Computed values

Task: estimate the DFT-LDA result for zirconium tetrachloride (ZrCl4) in P2/c, monoclinic (+2.4% axial strain in the [100] direction).
Answer: V/N 25.1 Å³/atom
Experiment gives unstrained ZrCl4 (P2/c) a volume of 27.82 Å³/atom (diffraction).

Task: estimate the GGA-PBEsol result for CoFeMnPt in P4mm, tetragonal (remark: doubtful).
Answer: V/N 12.4 Å³/atom